DFT results

Task: estimate the r2SCAN result for CoPd5Pb2Bi2Se4 in Cm.
Answer: density 9.39 g/cm³, cohesive energy 3.60 eV/atom and states at Fermi level 0.252 per eV per atom

Task: estimate the r2SCAN result for Cr6WO12 in R-3.
Answer: net moment 0.00 μB/atom

Q: What does r2SCAN give for Li2O in P-6?
A: The energy of formation is -1.86 eV/atom.
Experimentally, Li2O (cubic, Fm-3m) has a formation enthalpy of -2.066 eV/atom (298.15 K).

Q: What does r2SCAN+rVV10 give for InBi in P63mc?
A: The energy of formation is -0.03 eV/atom.

Q: What does r2SCAN give for CaY2Ag2O5 in P21/m?
A: The volume is 16.0 Å³/atom.

Q: What does r2SCAN+rVV10 give for WO3 in P-421c?
A: The volume is 12.9 Å³/atom.
Experimentally, WO3 (P21/c) has a volume of 13.24 Å³/atom (diffraction).

Q: What does r2SCAN+rVV10 give for Sn5Te4 in P-31m?
A: The calculated band gap is 0.00 eV.

Task: estimate the r2SCAN result for YCo3Ti2N4 in P2/m.
Answer: volume 10.8 Å³/atom

Task: estimate the r2SCAN+rVV10 result for CuTaF8 in C2221.
Answer: net moment 0.00 μB/atom

Task: estimate the r2SCAN result for Ti4ZnN2 in Cmcm.
Answer: density 5.51 g/cm³, energy above competing phases 16 meV/atom, cohesive energy 5.54 eV/atom and states at Fermi level 0.34 per eV per atom

Task: estimate the r2SCAN+rVV10 result for YNbPd2Se5 in P-1.
Answer: density 6.52 g/cm³, energy above competing phases 102 meV/atom, cohesive energy 4.72 eV/atom and states at Fermi level 0.10 per eV per atom

Task: estimate the r2SCAN result for Mn13Pd7Cu in Imm2.
Answer: bulk modulus 117 GPa